DFT results

Crystal & Space group & Case & experimental value & Functional & Remark & Theoretical E$_g$ [eV] \\
\hline
dialuminum trisulfide (Al$_2$S$_3$) & C2/m, #12 & (1 0 0) surface plane, 14.9 Å film & bulk Al2S3 (P61): band gap = 4.1 eV & HSE12 & - & 3.04 \\
Ti$_2$TaRu$_6$Al$_3$ & P-3m1, #164 & - & - & HSE06 & - & 0.00 \\
HfMoSb4 & Cm & (010) surface, 7.2 Å film & - & r2SCAN & - & 0.00 \\
NbAg2 & P6/mmm & - & - & SOGGA & - & 0.00 \\
Hf$_2$TaAu & P4/mmm, #123 & (1 1 0) surface plane, 7.1 Å film & - & SG4 & - & 0.00 \\
T-YTaO4 & I41/a & - & YTaO4 (phase not stated): optical gap = 5.1 eV (undoped, absorption and luminescence spectra) & HSE06 & - & 6.05 \\
Mg$_3$Y$_2$Sc & P4/mmm, #123 & (1 1 0) surface plane, 7.8 Å film & - & HSE06 & - & 0.00 \\
Mg4In3 & P63/m & (0001) surface, 10.6 Å film & - & HISS & - & 0.00 \\
Ti6TaIn5 & Cmmm & (010) surface, 13.1 Å film & - & PBEsol & - & 0.00 \\
AlLiSe2 & I-42d, No. 122 & - & AlLiSe2 (Pna21): band gap = 3.6 eV (powder, optical band gap) & HSE06 & - & 3.97 \\
Mn$_2$ZrWO$_8$ & Cmmm, #65 & (0 1 0) surface plane, 10.5 Å film & - & HISS & not the ground state & 3.13 \\
half-Heusler ErAuSn & F-43m & - & - & HSE06 & - & 0.00 \\
BaRhIrSn$_2$ & I-4m2, #119 & - & - & PBEsol & - & 0.00 \\
Pd$_2$ZnIn & Fm-3m, #225 & (1 1 0) surface plane, 6.7 Å film & - & r²SCAN+D3(BJ) & - & 0.00 \\
orthorhombic calcium zirconium trioxide & - & - & - & DD-r²SCANH & - & 6.44 \\
PtCuAl & P-3m1, #164 & - & - & PBEsol & - & 0.00 \\
NbW & - & (010) film, about 11 Å thick ({100} on the underlying cubic axes) & - & HSE06 & - & 0.00 \\
SrNiGe3 & I4mm & (100) surface, 8.7 Å film & - & TM & - & 0.00 \\
Zr$_2$AlC & R-3m, #166 & (11-20) surface plane, 6.6 Å film & - & HSE06 & - & 0.00 \\
Cs$_2$RbMnO$_4$ & Imm2, #44 & (1 0 0) surface plane, 9.4 Å film & - & HISS & - & 3.63 \\
ordered InAs$_{0.25}$Sb$_{0.75}$ & C2/m, #12 & (0 1 0) surface plane, 6.2 Å film & - & LDA & - & 0.00 \\
Fe2B & I4/mcm & (100) surface, 5.0 Å film & bulk Fe2B (I4/mcm): band gap = 0 eV (a metal, no gap) & PBEsol+DMFT & - & 0.00 \\
Pd$_2$AuSn$_4$ & C2/m, #12 & - & - & r²SCAN+SOC & - & 0.00 \\
In$_3$B$_2$PAs$_4$ & Imm2, #44 & (1 0 0) surface plane, 7.6 Å film & - & r²SCAN+D4 & - & 0.00 \\
CaZn$_2$GaAl & Imm2, #44 & (1 0 0) surface plane, 6.1 Å film & - & r2SCAN & - & 0.00 \\
Y3Au2Zn3 & Cmcm & (110) surface, 8.1 Å film & - & r2SCAN & - & 0.00 \\
Mn$_3$FeCoPd$_2$Ni & C2/m, #12 & - & - & PBEsol+DMFT & - & 0.00 \\
In$_3$AsSb$_2$ & C2/m, #12 & (1 0 0) surface plane, 9.1 Å film & - & r²SCAN+D4 & - & 0.00 \\
Sr4PbS5 & I4/mmm & (100) surface, 8.4 Å film & - & r²SCAN+rVV10 & - & 2.06 \\
ordered Rb$_{0.5}$Na$_{0.5}$PbSb$_{0.5}$As$_{0.5}$ & Cm, #8 & - & - & HSE06 & - & 0.53 \\
Cs$_2$AgNbS$_4$ & Fddd, #70 & (0 1 0) surface plane, 7.0 Å film & - & HSE06 & - & 3.08 \\
TiAu$_3$Zn$_3$ & R-3, #148 & (10-11) surface plane, 11.0 Å film & - & PBEsol & - & 0.00 \\